Crystal  Symmetry  Case  Method  Result  observed
PbWSe4  I41/a, No. 88  -  PET-OMAD-S (machine-learned potential)  lowest Γ-point phonon frequency excluding acoustic modes (imaginary reported as negative) 26.11 cm⁻¹  -
arsenic triiodide (AsI3)  R-3, No. 148  at 1 GPa  DFT (r2SCAN)  computed Eg^dir 2.201 eV  -
Y5Co2Al2  Pbam  -  DFT-PBE  atomic volume 22.8 Å³/atom  -
Zn3S2Se  P3m1  -  DFT (LDA)  heat of formation -0.82 eV atom⁻¹  -
KNbO3  Pm-3m  +2.25% biaxial strain in the (001) plane  DFT-PBEsol  computed electronic band gap 1.40 eV  -
magnesium oxide (MgO)  Fm-3m, No. 225  at 5 GPa  DFT-PBEsol  atomic volume 9.1 Å³/atom  MgO (Fm-3m) at ambient pressure: volume 9.31 Å³/atom (296 K, diffraction)
tausonite (strontium titanate)  -  -  GW (G₀W₀@PBE)  computed electronic band gap 3.40 eV  band gap 3.3 eV (perovskite)
Ti3B2Si  P63/mmc, No. 194  +0.8% biaxial strain in the (0001) plane  DFT-PBE  out-of-plane strain ε⊥ for the (0001) orientation -0.704 %  -